{"compound": "monoclinic Al3GaO6", "space_group": "Pc, no. 7", "system": "+2% [010] uniaxial strain, lateral dimensions fixed", "experimental value": "Al3GaO6 (alloy, R-3c): band gap 7.88 eV (film, XPS energy-loss onset)", "method": "HISS", "theoretical band gap [eV]": 7.30}
{"compound": "trigonal CsF3K2", "space_group": "P-3m1, no. 164", "method": "PET-MAD-S 1.6+D3(BJ) (machine-learned potential)", "elastic constant C44 [GPa]": 21.47, "Poisson's ratio (Voigt–Reuss–Hill average)": 0.304, "longitudinal sound velocity v_l (polycrystalline) [km s⁻¹]": 3.883, "transverse sound velocity v_t of the polycrystalline aggregate [km s⁻¹]": 2.061, "Debye temperature from elastic constants [K]": 248.6}
{"compound": "hexagonal GePdTi", "space_group": "P-62m, no. 189", "system": "+0.5% strain applied along the [11-20] axis", "experimental value": "unstrained GePdTi (P-62m): a = 6.603, c = 3.7 Å (X-ray diffraction)", "method": "r²SCAN", "unit-cell parameter c [Å]": 3.705, "volumetric mass density [g cm⁻³]": 8.068, "average nearest-neighbor distance ⟨d_NN⟩ [Å]": 2.563, "minimum first-shell distance around Ge [Å]": 2.478, "longest Ge–neighbour distance in the first coordination sphere [Å]": 2.726, "mean transverse strain ε_trans [%]": -0.176}
{"compound": "rhombohedral CaMgO2", "space_group": "R-3m, no. 166", "system": "fixed MgCdO2 cell", "method": "r²SCAN", "lowest zone-center optical phonon frequency (negative if imaginary) [cm⁻¹]": 222.3, "relative permittivity ε_r (electronic contribution, averaged over directions)": 3.383, "polarization-averaged long-wavelength refractive index": 1.839, "birefringence n_∥ − n_⊥ relative to the optic axis": 0.008}
{"compound": "tetragonal La2Ni3P4", "space_group": "P-4m2, no. 115", "method": "PBEsol+DMFT", "largest persistent d-electron local moment in the paramagnet [Bohr magnetons]": 0.051, "maximum instantaneous local moment of a d shell [Bohr magnetons]": 0.991, "quasiparticle mass enhancement 1/Z": 1.166}
{"compound": "Cd2InAl3O8", "space_group": "R-3m", "method": "r²SCAN", "lowest zone-center optical phonon frequency (negative if imaginary) [cm⁻¹]": 131.7, "average lattice thermal conductivity at 300 K [W/m-K]": 13.19, "κ_lat ⊥ c at 300 K [W/m-K]": 11.41, "κ_L,c(300 K) [W/m-K]": 16.74, "average lattice thermal conductivity of the isotopically pure crystal at 300 K [W/m-K]": 13.42}
{"compound": "MgYAg2Si2", "space_group": "P-3m1", "method": "PBEsol", "elastic constant C33 [GPa]": 120.2, "elastic constant C44 [GPa]": 40.33, "directionally averaged bare plasma frequency [eV]": 5.094, "in-plane Drude plasma frequency [eV]": 4.751, "Drude plasma energy ħω_p along the c axis [eV]": 5.719, "product of resistivity and electron mean free path, averaged over directions [10⁻¹⁶ Ω m²]": 15.02}
{"compound": "CaCdAl8O14", "space_group": "C2", "method": "LDA", "theoretical band gap [eV]": 3.65}
{"compound": "cubic HfIr3", "space_group": "Pm-3m, no. 221", "system": "+1.5% [001]/[110] shear strain", "method": "r²SCAN", "average nearest-neighbor distance ⟨d_NN⟩ [Å]": 2.773, "minimum first-shell distance around Hf [Å]": 2.773, "longest Hf–neighbour distance in the first coordination sphere [Å]": 2.802}
{"compound": "Cd4Hg2S4TeSe", "space_group": "P1", "system": "+3% biaxial strain in the (001) plane", "method": "LDA", "theoretical band gap [eV]": 0.00}
{"compound": "orthorhombic HfO8Sn3", "space_group": "Pmmm, no. 47", "method": "r²SCAN", "lowest zone-center optical phonon frequency (negative if imaginary) [cm⁻¹]": 72.55, "average lattice thermal conductivity at 300 K [W/m-K]": 31.83, "average lattice thermal conductivity of the isotopically pure crystal at 300 K [W/m-K]": 32.83}
{"compound": "orthorhombic Cu2Mg3Zn", "space_group": "Cmmm, no. 65", "method": "HSE06", "theoretical band gap [eV]": 0.00}
{"compound": "tetragonal IrMo2Rh", "space_group": "P4/mmm, no. 123", "system": "ε_biax = +0.8% in the (001) plane", "method": "MACE-MPA-0 (machine-learned potential)", "V/N [Å³ per atom]": 15.0}
{"compound": "GaAlTeS", "space_group": "P3m1", "method": "LDA", "remark": "without LO-TO splitting", "highest optical phonon frequency at Γ [cm⁻¹]": 402}
{"compound": "orthorhombic C4Hf3V", "space_group": "Pmmm, no. 47", "method": "LAK", "remark": "doubtful: it includes the strain energy of another functional's geometry", "heat of formation [eV per atom]": -0.84}
{"compound": "Cr8MgGa", "space_group": "P-1", "method": "r²SCAN", "heat of formation [eV per atom]": 0.37}
{"compound": "Zr2Ru3In", "space_group": "P4/mmm", "method": "PBEsol", "V/N [Å³ per atom]": 16.7}
{"compound": "orthorhombic IrRuY", "space_group": "Imma, no. 74", "system": "ε_biax = +3% in the (001) plane", "method": "HSE06", "electronic DOS in a window of about ±0.2 eV centered on the Fermi energy [states/eV per atom]": 0.682, "E_strain [meV atom⁻¹]": 20.23, "average of the two in-plane principal stresses (tension taken as positive) [GPa]": 6.042}
{"compound": "tetragonal Fe2LiPSi", "space_group": "I4mm, no. 107", "method": "SevenNet-l3i5 (machine-learned potential)", "remark": "without LO-TO splitting", "highest optical phonon frequency at Γ [cm⁻¹]": 433}
{"compound": "B7P2As3Sb2", "space_group": "R3m", "system": "+3.6% biaxial strain in the (11-20) plane", "method": "r²SCAN", "V/N [Å³ per atom]": 15.3}
{"compound": "rhombohedral Br6In2Ra", "space_group": "R3, no. 146", "method": "HSEsol", "theoretical band gap [eV]": 3.41}
{"compound": "Co2Ni4Pt3", "space_group": "C2/m", "method": "r2SCAN+rVV10", "heat of formation [eV per atom]": -0.03}
{"compound": "orthorhombic Ba2CdMg3Sb4", "space_group": "C222, no. 21", "method": "PBEsol", "heat of formation [eV per atom]": -0.70}
{"compound": "tetragonal Al2SiTe", "space_group": "I-42d, no. 122", "method": "PET-OMat-S (machine-learned potential)", "incompressibility [GPa]": 53}